Relaxed structures from a DFT study of interstitial Mn in GeAsSe (Pnna)

They can include metastable forms and reference structures, such as a clean host or a free molecule. Learned potentials proposed many of the starting structures, and made any amorphous part.

A periodic cell (As16Ge16MnSe16, charge +2, atomic moments summing to 4.5 μB), relaxed in r2SCAN+rVV10:
49
Lattice="10.1717 0 0 0 10.1885 0 0 0 11.9088" pbc="T T T"
Mn 3.848 10.171 0.363
Se 7.274 1.546 1.399
Se 0.444 8.584 1.351
Se 5.492 8.563 1.434
Se 2.21 1.578 1.475
As 9.834 4.165 1.616
As 3.012 5.892 1.617
As 8.103 5.89 1.576
As 4.752 4.166 1.663
Ge 1.276 10.109 2.947
Ge 6.419 0.003 2.96
Ge 8.706 2.52 3.047
Ge 9.187 7.59 2.99
Ge 4.028 7.547 3.122
Ge 3.69 2.553 3.176
Ge 1.307 5.061 3.22
Ge 6.436 5.064 3.224
As 9.793 0.862 4.502
As 8.097 9.235 4.475
As 2.963 9.253 4.528
As 4.729 0.828 4.567
Se 2.179 3.471 4.739
Se 7.334 3.49 4.727
Se 0.404 6.665 4.691
Se 5.552 6.678 4.71
Se 4.77 3.505 7.309
Se 9.823 3.505 7.348
Se 2.914 6.672 7.283
Se 8.049 6.68 7.323
As 5.617 9.33 7.446
As 2.093 0.913 7.475
As 0.369 9.318 7.531
As 7.345 0.921 7.554
Ge 3.842 5.103 8.79
Ge 8.934 5.104 8.835
Ge 3.855 0.013 8.911
Ge 6.252 2.617 8.936
Ge 1.44 7.6 8.886
Ge 1.076 2.562 9.013
Ge 6.624 7.66 8.956
Ge 8.944 0.019 9.206
As 2.161 4.274 10.415
As 0.422 6.002 10.434
As 5.493 6.004 10.382
Se 3.121 8.518 10.447
Se 4.569 1.679 10.49
As 7.233 4.277 10.45
Se 9.883 1.581 10.701
Se 7.979 8.63 10.66

A periodic cell (As16Ge16MnSe16, charge +2, net moment 5 μB), relaxed in HSE06:
49
Lattice="10.1717 0 0 0 10.1885 0 0 0 11.9088" pbc="T T T"
Se 0.361 8.617 1.218
Se 2.238 1.582 1.262
Se 5.713 8.515 1.43
Se 7.11 1.692 1.512
As 4.768 4.178 1.545
As 9.841 4.196 1.512
As 3.041 5.903 1.457
As 8.107 5.917 1.517
Ge 1.304 10.175 2.702
Ge 3.616 2.526 2.946
Ge 4.025 7.574 2.947
Ge 9.191 7.631 2.905
Ge 8.813 2.593 3.038
Ge 6.394 10.169 3.009
Ge 1.348 5.096 3.075
Ge 6.424 5.087 3.12
As 2.911 9.255 4.323
As 4.614 0.846 4.441
As 9.877 0.855 4.372
As 8.159 9.272 4.434
Se 0.469 6.708 4.541
Se 2.212 3.512 4.577
Se 7.333 3.518 4.625
Se 5.5 6.701 4.572
Se 4.655 3.432 7.235
Se 9.821 3.458 7.224
Se 2.932 6.651 7.204
Se 8.053 6.671 7.162
As 7.264 0.884 7.372
As 0.498 9.302 7.41
As 5.506 9.324 7.368
As 2.171 0.93 7.467
Ge 3.79 5.063 8.702
Ge 8.924 5.082 8.664
Ge 6.545 7.578 8.724
Ge 6.204 2.58 8.792
Ge 8.97 0.024 8.92
Ge 1.031 2.557 8.923
Ge 1.552 7.624 8.86
Ge 3.827 10.137 8.98
As 5.487 5.972 10.236
As 2.103 4.263 10.33
As 7.226 4.255 10.26
As 0.387 5.989 10.264
Se 8.055 8.547 10.382
Se 9.762 1.546 10.529
Se 4.781 1.557 10.487
Se 2.975 8.58 10.51
Mn 6.534 0.03 11.546

A periodic cell (As16Ge16MnSe16, charge +1, net moment 4 μB), relaxed in HSE06:
49
Lattice="10.1717 0 0 0 10.1885 0 0 0 11.9088" pbc="T T T"
Mn 4.56 0.872 0.917
Se 2.11 1.555 1.22
Se 7.24 1.354 1.411
Se 0.431 8.534 1.354
Se 5.423 8.626 1.413
As 4.714 4.333 1.511
As 2.922 5.966 1.525
As 9.761 4.135 1.574
As 8.112 5.927 1.577
Ge 1.295 10.176 2.802
Ge 3.825 2.453 2.897
Ge 8.601 2.534 3.021
Ge 9.25 7.545 3.02
Ge 3.931 7.611 3.031
Ge 1.32 4.974 3.131
Ge 6.361 5.138 3.125
Ge 6.436 10.026 3.079
As 9.8 0.879 4.39
Se 2.298 3.341 4.508
As 8.195 9.185 4.523
As 2.896 9.3 4.452
As 4.719 0.767 4.603
Se 7.169 3.498 4.62
Se 5.465 6.737 4.608
Se 0.447 6.535 4.662
Se 9.768 3.547 7.279
Se 4.723 3.561 7.273
Se 2.913 6.732 7.279
Se 7.964 6.738 7.281
As 2.068 0.943 7.49
As 7.24 0.925 7.519
As 0.367 9.349 7.51
As 5.502 9.367 7.473
Ge 3.798 5.14 8.765
Ge 8.874 5.153 8.751
Ge 0.994 2.607 8.948
Ge 6.187 2.655 8.892
Ge 1.488 7.686 8.913
Ge 6.559 7.695 8.943
Ge 3.764 0.026 8.996
Ge 8.887 0.036 9.123
As 2.087 4.306 10.346
As 0.368 6.04 10.327
Se 4.498 1.801 10.414
As 7.205 4.311 10.375
As 5.454 6.021 10.355
Se 2.944 8.649 10.54
Se 9.749 1.653 10.594
Se 7.986 8.636 10.597

A periodic cell (As16Ge16MnSe16, net moment 5 μB), relaxed in HSE06:
49
Lattice="10.1717 0 0 0 10.1885 0 0 0 11.9088" pbc="T T T"
As 9.767 4.302 1.224
Se 0.357 8.678 1.324
Se 2.136 1.507 1.379
Se 7.011 1.601 1.372
As 3.08 5.886 1.432
As 8.031 5.995 1.423
As 4.751 4.105 1.527
Se 5.694 8.466 1.499
Ge 9.016 2.401 2.816
Ge 1.249 5.061 2.88
Ge 9.125 7.62 2.902
Ge 1.245 10.149 2.942
Ge 3.573 2.501 2.967
Ge 4.031 7.501 3.008
Ge 6.41 10.183 3.004
Ge 6.473 4.997 3.054
Se 7.483 3.406 4.439
As 2.96 9.191 4.413
As 4.621 0.836 4.456
Se 2.083 3.528 4.492
Se 0.418 6.607 4.464
As 8.084 9.187 4.49
Se 5.502 6.539 4.575
As 9.817 0.717 4.695
Se 4.694 3.606 7.214
As 0.516 9.41 7.163
As 7.245 0.97 7.322
Se 9.873 3.588 7.313
Se 2.781 6.729 7.329
Se 8.215 6.682 7.303
As 5.553 9.342 7.315
As 2.205 0.99 7.374
Ge 3.763 5.16 8.741
Ge 6.607 7.636 8.729
Ge 9.009 0.078 8.773
Ge 6.202 2.665 8.753
Ge 1.117 2.57 8.912
Ge 9.029 5.117 8.905
Ge 3.827 10.14 8.888
Ge 1.376 7.756 9.048
As 5.508 6.053 10.242
As 7.186 4.276 10.321
Se 4.732 1.616 10.374
As 2.232 4.166 10.403
Se 8.063 8.686 10.354
Se 9.815 1.53 10.451
Se 3.181 8.62 10.53
As 0.508 5.873 10.583
Mn 6.266 10.123 11.513

A periodic cell (As16Ge16MnSe16, charge -1, net moment 4 μB), relaxed in HSE06:
49
Lattice="10.1717 0 0 0 10.1885 0 0 0 11.9088" pbc="T T T"
Se 7.217 2.087 0.759
Mn 4.991 0.961 1.111
Se 2.343 1.441 1.41
Se 0.329 8.572 1.352
As 4.544 4.296 1.456
As 8.1 5.875 1.495
As 9.813 4.137 1.581
As 2.855 6.029 1.576
Se 5.495 8.662 1.602
Ge 8.477 2.419 2.721
Ge 1.286 10.092 2.881
Ge 6.295 5.057 2.974
Ge 9.082 7.575 2.981
Ge 3.968 7.59 3.081
Ge 3.842 2.453 3.156
Ge 1.278 5.029 3.172
Ge 6.329 0.157 3.299
As 9.679 0.886 4.274
Se 7.127 3.388 4.426
Se 2.257 3.475 4.631
Se 5.452 6.545 4.608
Se 0.27 6.571 4.644
As 2.757 9.086 4.571
As 8.103 9.162 4.572
As 4.475 0.573 4.921
Se 9.81 3.555 7.22
Se 4.771 3.556 7.292
Se 2.966 6.701 7.253
Se 8.007 6.813 7.284
As 2.095 0.922 7.44
As 5.545 9.367 7.416
As 7.274 0.93 7.521
As 0.387 9.333 7.493
Ge 8.888 5.155 8.693
Ge 3.852 5.137 8.785
Ge 1.042 2.598 8.885
Ge 6.194 2.616 8.937
Ge 1.528 7.662 8.879
Ge 3.796 0.009 8.952
Ge 6.572 7.705 8.988
Ge 8.918 0.013 9.129
As 2.117 4.278 10.322
As 0.401 6.015 10.285
Se 4.532 1.711 10.449
As 7.28 4.289 10.375
As 5.508 5.973 10.404
Se 9.827 1.659 10.548
Se 2.964 8.637 10.507
Se 8.034 8.64 10.646

A periodic cell (As16Ge16MnSe16, charge -2, net moment 3 μB), relaxed in HSE06 with forces of up to 0.11 eV/Å left:
49
Lattice="10.1717 0 0 0 10.1885 0 0 0 11.9088" pbc="T T T"
Se 6.85 2.367 0.734
Mn 4.878 0.92 1.066
As 4.505 4.398 1.321
Se 2.248 1.44 1.423
Se 0.258 8.655 1.482
Se 5.547 8.671 1.511
As 9.771 4.074 1.639
As 8.152 5.877 1.556
As 2.797 6.12 1.565
Ge 8.393 2.188 2.707
Ge 6.288 5.005 2.91
Ge 3.847 2.525 3.003
Ge 4.007 7.633 3.039
Ge 1.258 10.139 3.031
Ge 6.541 0.145 3.136
Ge 9.091 7.56 3.111
Ge 1.275 5.026 3.153
Se 7.086 3.352 4.395
Se 5.46 6.525 4.542
As 9.729 0.817 4.587
Se 2.368 3.512 4.591
As 2.921 9.183 4.559
As 4.633 0.72 4.707
Se 0.37 6.564 4.694
As 8.091 9.152 4.695
Se 9.816 3.55 7.227
Se 8.051 6.84 7.242
Se 4.81 3.563 7.327
Se 2.978 6.668 7.318
As 2.067 0.886 7.402
As 5.545 9.389 7.378
As 7.274 0.945 7.516
As 0.398 9.268 7.481
Ge 8.881 5.168 8.69
Ge 3.85 5.095 8.846
Ge 3.779 -0.001 8.92
Ge 1.032 2.566 8.88
Ge 1.53 7.641 8.944
Ge 6.543 7.675 8.924
Ge 6.203 2.596 8.987
Ge 8.912 10.168 9.087
As 0.401 5.977 10.317
Se 4.491 1.694 10.435
As 2.103 4.224 10.36
As 7.3 4.275 10.422
As 5.518 5.96 10.44
Se 9.803 1.611 10.536
Se 3.025 8.623 10.524
Se 7.994 8.626 10.596

A periodic cell (As16Ge16MnSe16, charge -3, net moment 4 μB), relaxed in HSE06 with forces of up to 0.13 eV/Å left:
49
Lattice="10.1717 0 0 0 10.1885 0 0 0 11.9088" pbc="T T T"
Se 6.866 2.378 0.724
Mn 4.834 1.014 1.046
As 4.529 4.358 1.096
Se 0.228 8.706 1.446
As 8.212 5.846 1.468
As 2.814 6.101 1.46
Se 5.528 8.75 1.493
Se 2.249 1.485 1.56
As 9.805 4.022 1.623
Ge 8.407 2.151 2.73
Ge 6.294 4.958 2.735
Ge 9.084 7.549 3.05
Ge 4 7.617 2.955
Ge 1.332 5.008 3.092
Ge 1.25 10.108 3.059
Ge 6.47 0.183 3.185
Ge 3.917 2.547 3.176
Se 7.075 3.392 4.338
Se 5.484 6.479 4.393
As 9.707 0.775 4.609
Se 0.41 6.576 4.596
As 2.9 9.083 4.56
Se 2.32 3.577 4.669
As 8.063 9.107 4.662
As 4.575 0.649 4.806
Se 8.119 6.954 7.194
Se 9.762 3.573 7.274
As 5.574 9.427 7.312
As 2.053 0.908 7.404
Se 4.864 3.665 7.428
Se 3.076 6.646 7.442
As 7.289 0.985 7.504
As 0.403 9.259 7.473
Ge 8.818 5.259 8.68
Ge 3.813 0.014 8.857
Ge 0.992 2.563 8.885
Ge 6.413 7.594 8.9
Ge 6.259 2.607 9.022
Ge 1.549 7.66 8.957
Ge 3.884 5.089 9.052
Ge 8.884 10.129 9.067
As 0.37 6.02 10.313
Se 4.488 1.712 10.399
As 2.015 4.217 10.397
Se 9.827 1.531 10.539
As 7.369 4.251 10.481
Se 3.053 8.672 10.505
Se 7.94 8.61 10.555
As 5.505 5.811 10.784

A periodic cell (As16Ge16MnSe16, charge -4, net moment 5 μB), relaxed in HSE06:
49
Lattice="10.1717 0 0 0 10.1885 0 0 0 11.9088" pbc="T T T"
Se 6.744 2.326 0.701
Mn 4.725 0.872 0.981
As 4.548 4.343 1.081
As 9.765 4.222 1.377
As 8.131 6.016 1.427
As 2.822 6.133 1.436
Se 5.566 8.694 1.535
Se 0.213 8.775 1.539
Se 2.234 1.464 1.644
Ge 8.591 2.132 2.454
Ge 6.339 4.932 2.712
Ge 1.265 5.024 2.981
Ge 4.016 7.578 2.978
Ge 9.039 7.594 3.098
Ge 6.514 0.236 3.174
Ge 3.869 2.589 3.228
Ge 1.206 10.127 3.221
Se 7.289 3.345 4.189
Se 5.45 6.367 4.411
Se 2.128 3.56 4.626
Se 0.375 6.53 4.571
As 2.948 9.071 4.591
As 7.975 9.086 4.723
As 4.588 0.676 4.768
As 9.674 0.719 4.826
Se 8.207 6.97 7.176
Se 9.733 3.602 7.333
As 0.437 9.305 7.324
As 5.6 9.42 7.326
As 2.082 0.945 7.382
As 7.278 1.013 7.497
Se 4.928 3.728 7.46
Se 3.075 6.659 7.512
Ge 8.825 5.303 8.77
Ge 3.81 10.179 8.842
Ge 0.998 2.564 8.886
Ge 6.431 7.546 8.851
Ge 1.493 7.703 8.998
Ge 8.918 10.111 8.975
Ge 6.266 2.605 9.057
Ge 3.886 5.093 9.108
Se 4.439 1.712 10.375
As 2.032 4.175 10.431
As 0.414 5.997 10.407
Se 9.87 1.454 10.519
Se 7.964 8.609 10.484
Se 3.096 8.678 10.536
As 7.374 4.216 10.554
As 5.497 5.767 10.883

A periodic cell (As16Ge16MnSe16, charge -5, net moment 4 μB), relaxed in HSE06:
49
Lattice="10.1717 0 0 0 10.1885 0 0 0 11.9088" pbc="T T T"
As 4.418 4.855 0.695
As 2.586 6.502 0.895
Mn 2.129 3.838 0.97
Se 2.737 1.501 1.322
Se 5.487 8.688 1.27
Se 0.147 8.851 1.397
As 8.169 5.707 1.538
Se 7.276 1.594 1.707
As 9.786 3.981 1.917
Ge 3.848 7.628 2.652
Ge 6.093 4.529 2.775
Ge 9.142 7.475 2.939
Ge 1.19 0.191 2.967
Ge 6.258 10.098 2.993
Ge 3.762 2.728 3.285
Ge 1.56 4.824 3.351
Ge 8.65 2.455 3.479
Se 5.065 6.307 4.181
As 2.868 9.119 4.345
As 7.87 8.985 4.448
As 4.572 0.695 4.547
Se 0.507 6.649 4.548
As 9.56 0.535 4.729
Se 1.848 2.935 4.915
Se 7.372 3.73 4.945
Se 8.159 6.854 7.107
Se 9.716 3.549 7.264
Se 4.713 3.665 7.321
As 5.595 9.527 7.341
As 2.243 0.988 7.427
As 7.322 1.048 7.422
Se 2.964 6.712 7.401
As 0.54 9.373 7.497
Ge 8.853 5.255 8.672
Ge 6.483 7.644 8.71
Ge 1.027 2.597 8.844
Ge 6.193 2.647 8.889
Ge 3.885 5.173 8.945
Ge 3.893 0.001 9.039
Ge 8.928 0.041 9.006
Ge 1.59 7.756 9.049
As 2 4.308 10.301
As 7.295 4.286 10.323
As 0.323 6.086 10.328
Se 8.003 8.604 10.4
Se 9.906 1.553 10.546
Se 4.79 1.665 10.503
As 5.495 5.935 10.658
Se 3.132 8.502 10.709

A periodic cell (As16Ge16MnSe16, charge -2, net moment 5 μB), relaxed in HSE06 with forces of up to 0.10 eV/Å left:
49
Lattice="10.1717 0 0 0 10.1885 0 0 0 11.9088" pbc="T T T"
Se 6.791 2.374 0.743
Mn 4.913 0.796 0.92
As 4.508 4.349 1.339
Se 2.324 1.47 1.472
As 8.155 5.884 1.516
Se 5.57 8.592 1.494
Se 0.287 8.676 1.451
As 9.775 4.084 1.625
As 2.8 6.076 1.588
Ge 8.411 2.191 2.698
Ge 6.307 5.007 2.898
Ge 4.003 7.614 3.038
Ge 1.27 10.146 3.023
Ge 6.558 0.149 3.055
Ge 3.794 2.599 3.123
Ge 9.09 7.587 3.066
Ge 1.244 5.029 3.175
Se 7.111 3.36 4.386
Se 5.474 6.524 4.53
As 2.958 9.215 4.538
As 9.735 0.82 4.575
As 4.681 0.752 4.66
Se 2.226 3.514 4.675
Se 0.354 6.613 4.67
As 8.088 9.164 4.662
Se 9.775 3.536 7.265
Se 4.825 3.578 7.343
Se 2.996 6.667 7.344
Se 8.036 6.849 7.255
As 2.057 0.889 7.404
As 5.561 9.395 7.363
As 7.287 0.95 7.519
As 0.392 9.263 7.485
Ge 8.857 5.183 8.713
Ge 1.019 2.559 8.892
Ge 3.858 5.09 8.881
Ge 1.533 7.647 8.946
Ge 6.504 7.662 8.941
Ge 3.79 10.187 8.887
Ge 6.228 2.604 8.987
Ge 8.912 10.164 9.094
As 0.395 5.99 10.319
Se 4.479 1.71 10.399
As 2.083 4.227 10.36
As 7.302 4.265 10.461
As 5.505 5.919 10.513
Se 3.043 8.634 10.508
Se 9.827 1.579 10.562
Se 7.978 8.632 10.595

A periodic cell (As16Ge16MnSe16, charge -2, net moment 3 μB), relaxed in HSE06:
49
Lattice="10.1717 0 0 0 10.1885 0 0 0 11.9088" pbc="T T T"
Se 6.807 2.377 0.739
Mn 4.908 0.821 0.922
As 4.51 4.361 1.336
Se 2.312 1.431 1.453
As 8.143 5.886 1.526
Se 5.562 8.62 1.525
Se 0.272 8.669 1.458
As 9.768 4.088 1.621
As 2.797 6.09 1.592
Ge 8.4 2.192 2.688
Ge 6.302 5.002 2.909
Ge 1.265 10.132 3.031
Ge 6.534 0.167 3.104
Ge 3.844 2.533 3.063
Ge 3.998 7.615 3.06
Ge 9.092 7.572 3.082
Ge 1.256 5.016 3.168
Se 7.123 3.359 4.396
Se 5.47 6.516 4.547
As 9.729 0.831 4.568
Se 2.313 3.495 4.621
As 2.931 9.195 4.568
As 4.652 0.734 4.718
Se 0.348 6.575 4.684
As 8.092 9.165 4.668
Se 9.784 3.552 7.244
Se 4.834 3.59 7.332
Se 3.002 6.673 7.334
Se 8.036 6.864 7.26
As 5.56 9.407 7.342
As 2.041 0.89 7.387
As 7.291 0.951 7.516
As 0.385 9.256 7.489
Ge 8.865 5.192 8.701
Ge 3.783 0.007 8.872
Ge 1.014 2.564 8.882
Ge 3.863 5.095 8.874
Ge 1.541 7.646 8.942
Ge 6.225 2.606 8.982
Ge 6.498 7.68 8.95
Ge 8.906 10.159 9.104
As 0.398 5.998 10.318
Se 4.475 1.709 10.398
As 2.086 4.231 10.35
As 7.306 4.274 10.439
As 5.505 5.926 10.51
Se 3.046 8.639 10.504
Se 9.823 1.587 10.559
Se 7.973 8.638 10.621

A periodic cell (As16Ge16MnSe16, net moment 3 μB), relaxed in HSE06:
49
Lattice="10.1717 0 0 0 10.1885 0 0 0 11.9088" pbc="T T T"
Mn 4.656 0.941 0.933
Se 5.199 8.651 1.148
Se 2.168 1.639 1.267
Se 0.42 8.617 1.429
Se 7.257 1.252 1.461
As 4.709 4.368 1.466
As 2.871 5.952 1.479
As 9.718 4.194 1.581
As 8.147 6.055 1.618
Ge 1.316 0.081 2.842
Ge 3.899 2.483 2.938
Ge 3.856 7.687 2.884
Ge 8.544 2.563 3.002
Ge 1.323 4.966 3.127
Ge 6.345 5.226 3.059
Ge 6.47 9.773 3.096
Ge 9.282 7.634 3.154
As 9.852 1.024 4.413
As 2.899 9.309 4.44
Se 2.383 3.407 4.536
Se 5.417 6.853 4.486
As 4.76 0.726 4.589
Se 7.108 3.579 4.577
Se 0.513 6.518 4.693
As 8.344 9.324 4.709
Se 9.732 3.511 7.282
Se 4.752 3.555 7.271
Se 2.927 6.694 7.294
Se 7.934 6.696 7.294
As 2.055 0.886 7.46
As 7.237 0.893 7.523
As 0.352 9.281 7.476
As 5.493 9.342 7.466
Ge 3.803 5.101 8.781
Ge 8.859 5.12 8.768
Ge 0.981 2.549 8.922
Ge 6.185 2.622 8.904
Ge 1.486 7.656 8.925
Ge 6.531 7.663 8.961
Ge 3.744 10.168 8.995
Ge 8.884 10.162 9.107
As 2.074 4.242 10.327
As 0.369 5.989 10.334
Se 4.472 1.78 10.396
As 7.2 4.272 10.404
As 5.448 5.975 10.391
Se 9.761 1.585 10.581
Se 2.948 8.607 10.562
Se 7.986 8.591 10.606

A periodic cell (As16Ge16MnSe16, charge +2, net moment 5 μB), relaxed in DD-RSH-CAM:
49
Lattice="10.1717 0 0 0 10.1885 0 0 0 11.9088" pbc="T T T"
Se 0.361 8.619 1.216
Se 2.239 1.582 1.26
Se 7.109 1.705 1.54
As 4.769 4.178 1.541
As 9.841 4.19 1.509
As 3.042 5.906 1.454
As 8.107 5.916 1.511
Se 5.713 8.504 1.453
Ge 1.304 10.175 2.703
Ge 3.615 2.526 2.947
Ge 9.191 7.631 2.905
Ge 4.024 7.569 2.961
Ge 6.395 10.169 3.022
Ge 8.815 2.599 3.055
Ge 1.347 5.095 3.075
Ge 6.424 5.087 3.125
As 2.904 9.253 4.337
As 9.88 0.853 4.384
As 8.162 9.267 4.449
As 4.609 0.844 4.453
Se 0.469 6.708 4.542
Se 2.21 3.511 4.579
Se 7.337 3.531 4.641
Se 5.497 6.69 4.587
Se 8.055 6.662 7.149
Se 4.655 3.44 7.219
Se 9.82 3.458 7.221
Se 2.933 6.65 7.2
As 2.17 0.936 7.447
As 7.265 0.889 7.364
As 0.504 9.299 7.395
As 5.508 9.326 7.362
Ge 3.792 5.063 8.699
Ge 8.925 5.083 8.664
Ge 6.552 7.572 8.714
Ge 6.197 2.587 8.784
Ge 8.976 0.017 8.908
Ge 1.03 2.555 8.92
Ge 1.554 7.623 8.859
Ge 3.819 10.142 8.97
As 5.487 5.977 10.24
As 2.104 4.261 10.333
As 7.225 4.255 10.264
As 0.388 5.99 10.272
Se 8.081 8.523 10.362
Se 9.762 1.537 10.526
Se 4.747 1.584 10.468
Se 2.975 8.586 10.508
Mn 6.533 0.035 11.532

A periodic cell (As16Ge16MnSe16, charge +1, net moment 4 μB), relaxed in DD-RSH-CAM with forces of up to 0.10 eV/Å left:
49
Lattice="10.1717 0 0 0 10.1885 0 0 0 11.9088" pbc="T T T"
Mn 4.566 0.824 0.84
Se 2.082 1.592 1.255
Se 7.27 1.331 1.415
Se 0.429 8.541 1.357
Se 5.465 8.6 1.433
As 4.697 4.332 1.485
As 2.92 5.979 1.516
As 9.763 4.135 1.588
As 8.107 5.923 1.57
Ge 1.288 10.18 2.816
Ge 3.8 2.478 2.942
Ge 8.603 2.529 3.035
Ge 9.245 7.544 3.022
Ge 3.94 7.604 3.042
Ge 1.325 4.992 3.138
Ge 6.344 5.127 3.11
Ge 6.44 10.036 3.107
As 9.807 0.888 4.425
As 8.205 9.186 4.54
As 2.886 9.283 4.469
As 4.706 0.745 4.642
Se 2.303 3.389 4.557
Se 7.152 3.492 4.619
Se 5.462 6.713 4.623
Se 0.441 6.542 4.671
Se 4.741 3.604 7.229
Se 9.762 3.552 7.276
Se 2.915 6.731 7.277
Se 7.964 6.728 7.289
As 2.056 0.94 7.449
As 5.518 9.361 7.435
As 7.249 0.928 7.492
As 0.361 9.337 7.505
Ge 3.811 5.143 8.764
Ge 8.875 5.151 8.763
Ge 3.764 0.024 8.944
Ge 0.988 2.595 8.938
Ge 6.186 2.667 8.853
Ge 1.497 7.687 8.921
Ge 6.555 7.695 8.951
Ge 8.878 0.032 9.12
As 2.084 4.302 10.336
As 0.37 6.046 10.343
Se 4.475 1.816 10.357
As 7.201 4.291 10.382
As 5.461 6.014 10.378
Se 2.968 8.674 10.534
Se 9.757 1.637 10.598
Se 7.986 8.637 10.609

A periodic cell (As16Ge16MnSe16, net moment 5 μB), relaxed in DD-RSH-CAM:
49
Lattice="10.1717 0 0 0 10.1885 0 0 0 11.9088" pbc="T T T"
As 9.755 4.295 1.227
Se 0.349 8.682 1.326
Se 2.135 1.493 1.38
Se 7.005 1.612 1.389
As 3.088 5.893 1.44
As 8.024 5.998 1.414
As 4.751 4.098 1.533
Se 5.705 8.459 1.525
Ge 9.007 2.408 2.825
Ge 1.251 5.051 2.881
Ge 9.126 7.613 2.906
Ge 6.402 0.004 3.022
Ge 3.571 2.49 2.973
Ge 4.043 7.495 3.029
Ge 1.244 10.143 2.954
Ge 6.482 4.989 3.063
As 2.968 9.192 4.432
As 4.622 0.844 4.489
Se 7.498 3.423 4.474
Se 2.089 3.527 4.503
Se 0.421 6.597 4.467
As 8.079 9.183 4.497
Se 5.493 6.503 4.602
As 9.813 0.716 4.711
As 0.517 9.429 7.136
Se 4.697 3.627 7.196
As 7.235 0.973 7.295
Se 9.872 3.595 7.306
Se 2.771 6.737 7.334
Se 8.204 6.664 7.266
As 5.555 9.332 7.296
As 2.217 1.002 7.36
Ge 6.19 2.665 8.737
Ge 3.764 5.168 8.74
Ge 6.619 7.629 8.716
Ge 9.002 0.077 8.752
Ge 1.111 2.57 8.908
Ge 9.027 5.127 8.894
Ge 3.829 10.137 8.875
Ge 1.378 7.779 9.057
As 7.176 4.277 10.309
As 5.508 6.068 10.251
Se 8.099 8.657 10.336
Se 9.819 1.508 10.446
Se 4.697 1.64 10.354
As 2.234 4.165 10.406
Se 3.201 8.634 10.545
As 0.514 5.877 10.574
Mn 6.263 10.114 11.484

A periodic cell (As16Ge16MnSe16, charge -1, net moment 4 μB), relaxed in DD-RSH-CAM:
49
Lattice="10.1717 0 0 0 10.1885 0 0 0 11.9088" pbc="T T T"
Se 7.226 2.123 0.764
Mn 4.969 0.939 1.015
Se 0.325 8.565 1.357
Se 2.317 1.459 1.465
As 4.55 4.269 1.461
As 8.107 5.862 1.484
As 9.817 4.117 1.597
As 2.863 6.009 1.585
Se 5.53 8.65 1.618
Ge 8.466 2.394 2.742
Ge 1.266 10.078 2.904
Ge 6.308 5.039 2.974
Ge 9.076 7.563 2.987
Ge 3.98 7.583 3.08
Ge 3.832 2.462 3.205
Ge 1.274 5.025 3.19
Ge 6.359 0.161 3.318
As 9.661 0.859 4.311
Se 7.137 3.388 4.453
Se 5.462 6.535 4.602
As 2.767 9.08 4.576
As 8.097 9.129 4.612
Se 2.261 3.503 4.677
Se 0.27 6.576 4.655
As 4.488 0.567 4.934
Se 9.802 3.557 7.21
Se 4.789 3.586 7.261
Se 2.966 6.722 7.259
Se 8.017 6.829 7.285
As 2.068 0.912 7.408
As 5.547 9.363 7.382
As 7.278 0.924 7.511
As 0.366 9.315 7.468
Ge 8.89 5.161 8.688
Ge 3.862 5.146 8.775
Ge 3.792 0.013 8.909
Ge 1.04 2.598 8.87
Ge 6.201 2.635 8.905
Ge 1.518 7.67 8.881
Ge 6.568 7.712 8.992
Ge 8.924 0.016 9.129
As 2.115 4.285 10.304
As 0.395 6.023 10.294
Se 4.498 1.749 10.39
As 7.277 4.293 10.369
As 5.505 5.974 10.416
Se 9.835 1.666 10.546
Se 2.984 8.647 10.487
Se 8.027 8.658 10.653

A periodic cell (As16Ge16MnSe16, charge -2, net moment 3 μB), relaxed in DD-RSH-CAM with forces of up to 0.12 eV/Å left:
49
Lattice="10.1717 0 0 0 10.1885 0 0 0 11.9088" pbc="T T T"
Se 6.846 2.365 0.74
Mn 4.822 0.862 0.967
As 4.51 4.361 1.321
Se 2.222 1.468 1.496
As 8.152 5.877 1.535
Se 5.581 8.641 1.543
Se 0.244 8.668 1.485
As 9.771 4.072 1.61
As 2.802 6.098 1.565
Ge 8.394 2.168 2.687
Ge 6.303 4.982 2.902
Ge 4.01 7.608 3.047
Ge 3.83 2.551 3.075
Ge 1.256 5.025 3.15
Ge 9.082 7.555 3.109
Ge 1.231 10.129 3.067
Ge 6.565 0.134 3.174
Se 7.12 3.346 4.399
Se 5.457 6.491 4.543
As 9.712 0.813 4.634
Se 2.336 3.55 4.638
As 2.927 9.177 4.565
As 4.642 0.715 4.725
Se 0.366 6.57 4.693
As 8.089 9.123 4.729
Se 9.8 3.557 7.224
Se 8.057 6.849 7.246
Se 4.838 3.604 7.306
Se 2.986 6.691 7.331
As 5.555 9.388 7.322
As 2.046 0.884 7.377
As 7.28 0.944 7.503
As 0.391 9.256 7.457
Ge 8.881 5.18 8.697
Ge 3.862 5.107 8.849
Ge 3.792 0.004 8.866
Ge 1.025 2.568 8.869
Ge 6.531 7.684 8.928
Ge 6.221 2.618 8.96
Ge 1.53 7.656 8.954
Ge 8.922 10.174 9.08
As 2.104 4.226 10.348
As 0.405 5.984 10.331
Se 4.461 1.731 10.37
As 7.304 4.279 10.428
Se 9.821 1.605 10.543
As 5.519 5.953 10.469
Se 3.068 8.639 10.504
Se 7.994 8.647 10.597
